Computed values

Crystal, Symmetry, Case, Functional, Remark, Result, experimental value
MoReS₈W₂, "P3m1, #156", +2.4% uniaxial strain along [11-20], PBE, -, density of states within about 0.4 eV of the Fermi level 0.255 states/eV per atom, -
Mg₃STe₂, "I4̄m2, #119", -, MACE-MPA-0 (machine-learned potential), -, lowest optical phonon at the zone centre (negative if imaginary) 48.71 cm⁻¹, -
AlGaIn₆Se₈, "Amm2, #38", -, PBE, -, energy of formation -0.53 eV per atom, -
HfNb₂Si₄Ti, "Pm, #6", "+1.5% biaxial strain in the (100) plane, other dimensions held", r2SCAN, -, "density of states within about 0.2 eV of the Fermi level 0.480 states/eV per atom; energy relative to the unstrained cell 8.195 meV/atom; mean in-plane stress, positive in tension 5.675 GPa", -
L12 NbZn3, Pm-3m, -, MACE-MPA-0 (machine-learned potential), -, shear modulus (Hill average) 88.22 GPa; Young's modulus (Hill average) 225.3 GPa; elastic constant C11 245.8 GPa; elastic constant C12 129.6 GPa; elastic constant C44 116.7 GPa; Poisson's ratio (Hill average) 0.277, -
Al₄As₂NP, "Cm, #8", -, PET-OMat-S (machine-learned potential), without LO-TO splitting, top optical phonon 619 cm⁻¹, -
theta-TaN, P-6m2, at 3 GPa, LDA, -, volume 10.3 Å³ per atom, TaN (P-6m2) at ambient pressure: volume = 10.78 Å³/atom (diffraction)
N₅Sc₄Y, "Immm, #71", +0.8% biaxial strain in the (001) plane, PET-OMAD-S+D3(BJ) (machine-learned potential), -, "energy relative to the unstrained cell 2.190 meV/atom; mean in-plane stress, positive in tension 3.703 GPa", -